When orthorhombic SnGe₂SiO₈ (space group Cmmm) (-0.5% axial strain in the [100] direction) is calculated with SCAN, the calculated smallest direct gap is 2.424 eV. We ran LDA on Tl3VSe4 (space group I-43m) (-3% biaxial strain in the (001) plane) and found that its calculated smallest direct gap is 1.314 eV. When orthorhombic sodium monoxide (space group Pnma) is calculated with HSE06@PBE, the calculated smallest direct gap is 3.289 eV. When hexagonal MoSSe (space group P6̄m2) (-0.8% axial strain in the [11̄00] direction) is calculated with HSE06@PBE, the calculated smallest direct gap is 1.396 eV. We ran GW (G0W0@PBE) on monoclinic HfSi₃O₈ (space group P2/m) and found that its calculated smallest direct gap is 3.882 eV. When Ta2O5 (space group Pbam) is calculated with HSE06, the calculated smallest direct gap is 4.367 eV. Experimentally, Ta2O5 (Amm2) has a band gap of 4.0 eV (powder, diffuse reflectance). When tetragonal HfSnO₄ (space group P4/mmm) is calculated with TPSS, the calculated smallest direct gap is 1.070 eV. When AlAs (space group P63mc) (on the lattice of AlP) is calculated with HSE06@PBE, the calculated smallest direct gap is 2.901 eV. Measurements on unstrained AlAs (F-43m) find a smallest direct gap of 3.13 eV (Gamma-Gamma). We ran GGA-PBEsol on 4H-ZnS (space group P63mc) (+1.5% biaxial strain in the (0001) plane) and found that its calculated smallest direct gap is 1.921 eV. Measurements on unstrained ZnS (4H, P63mc) find a band gap of 3.85 eV. When monoclinic hafnium trisulphide (space group P2₁/m) is calculated with PBE+D3(BJ), the calculated smallest direct gap is 1.145 eV. Measurements on HfS3 (monoclinic ZrSe3-type, P21/m) find a smallest direct gap of 2.3 eV (nanostructure, UV-vis-NIR absorption). We ran GW (G0W0@PBEsol) on monoclinic GeSi₃O₈ (space group C2/m) and found that its calculated smallest direct gap is 6.773 eV. When monoclinic TiSiN₂O (space group P2₁) ((001) in-plane biaxial strain of +4.5%) is calculated with MS2, the calculated smallest direct gap is 2.628 eV. When tetragonal Ga₂AlPAs₂ (space group I4̄m2) is calculated with LDA, the calculated smallest direct gap is 0.865 eV. We ran revPBE on tetragonal YHf₂TaO₈ (space group I4̄) and found that its calculated smallest direct gap is 4.065 eV. When Pb2BiTaO6 (space group Amm2) is calculated with r²SCAN, the calculated smallest direct gap is 2.142 eV. When scheelite SrWO4 (space group I41/a) (-4.5% biaxial strain in the (001) plane, other dimensions held) is calculated with r²SCAN, the calculated smallest direct gap is 4.925 eV. When monoclinic Cd₄SSe₂Te (space group Cm) is calculated with HSE03, the calculated smallest direct gap is 1.134 eV. When orthorhombic TiSi₂O₆ (space group C222) (lattice fixed to that of SnSi₂O₆) is calculated with GGA-PBE, the calculated smallest direct gap is 3.931 eV. We ran HSE06@PBE on orthorhombic Mg₃HgO₄ (space group Cmmm) ((100) in-plane biaxial strain of -1.5%) and found that its calculated smallest direct gap is 2.507 eV. When rhombohedral Zn₂SSe (space group R3m) (ε = +1.6% along [0001], all other strain components zero) is calculated with HSE06@PBE, the calculated smallest direct gap is 2.458 eV. We ran SCAN on trigonal potassium diiodoargentate(I) (space group P3̄m1) and found that its calculated smallest direct gap is 2.869 eV. When Pb2SrCaTi4O12 (space group I4/mmm) (on the lattice of Ba2SrCaTi4O12) is calculated with PBE0, the calculated smallest direct gap is 4.104 eV. We ran HSE06@PBE on MgCdTe2 (space group P3m1) (at 4 GPa) and found that its calculated smallest direct gap is 2.423 eV. We ran GGA-PBE on tetragonal zinc gallium sulfide (space group I4̄) (lattice fixed to that of CdGa₂S₄) and found that its calculated smallest direct gap is 1.776 eV.